Calculated properties

Task: estimate the r2SCAN+rVV10 result for BiMo$_2$O$_7$ (P$\bar{1}$).
Answer: cell volume per atom 14.5 Å³/atom

Task: estimate the DFT (r2SCAN) result for ScGeNbO6 (P21/c).
Answer: magnetization M 0.00 μ_B/atom

Task: estimate the DFT (r2SCAN) result for a CsBiBr$_2$(310) slab (P4/mmm).
Answer: workfunction 3.38 eV

Task: estimate the DFT (r2SCAN) result for the (100) surface of WSi2B2 (Aea2).
Answer: workfunction 5.10 eV

Task: estimate the DFT (r2SCAN) result for CaLa$_2$ZrSe$_6$ (P$\bar{3}$1m).
Answer: crystallographic density D$_x$ 4.42 g/cc, formation energy ΔE$_{cp}$ relative to the most competing phases 95 meV atom⁻¹ and cohesive energy per atom 5.11 eV atom⁻¹

Q: What does r2SCAN+U give for FeScRuO$_5$ (I4/mmm)?
A: The cell volume per atom is 12.6 Å³/atom.

Task: estimate the r2SCAN+rVV10 result for Mo$_2$Sb$_3$P$_2$ (P3m1).
Answer: crystallographic density D$_x$ 7.04 g/cc, formation energy ΔE$_{cp}$ relative to the most competing phases 149 meV atom⁻¹, cohesive energy per atom 4.19 eV atom⁻¹ and electronic DOS g(E$_F$) 0.38 per eV per atom

Task: estimate the r2SCAN+rVV10 result for GaSnSbSe$_5$ (P2$_1$/m).
Answer: magnetization M 0.00 μ_B/atom

Task: estimate the r2SCAN+rVV10 result for Ag$_2$MgSnSe$_4$ (I$\bar{4}$2m).
Answer: heat of formation -0.55 eV atom⁻¹

Task: estimate the DFT (r2SCAN) result for the (110) surface of MnFe3PdB4 (P42mc).
Answer: workfunction 4.87 eV

Task: estimate the r2SCAN+rVV10 result for K$_3$Ag$_3$As$_2$ (R$\bar{3}$m).
Answer: crystallographic density D$_x$ 4.56 g/cc, formation energy ΔE$_{cp}$ relative to the most competing phases -31 meV atom⁻¹ and cohesive energy per atom 2.72 eV atom⁻¹

Q: What does r2SCAN+U+rVV10 give for NiSb$_3$O$_6$ (P$\bar{1}$)?
A: The heat of formation is -1.43 eV atom⁻¹.

Task: estimate the DFT (r2SCAN) result for Sr2HfVC2N2 (P63/mmc).
Answer: cell volume per atom 13.9 Å³/atom

Task: estimate the DFT (r2SCAN) result for the (02-21) surface of Cu12GeV4S16 (R3m).
Answer: surface energy 0.38 J m-2

Q: What does DFT (r2SCAN) give for Na2Mg3Pb2 (R-3m)?
A: The magnetization M is 0.00 μ_B/atom.

Q: What does DFT (r2SCAN) give for GaPO$_4$ (P2$_1$)?
A: The calculated lowest direct bandgap is 4.06 eV.
In experiments on GaPO4 (P3121), the band gap is 7.1 eV.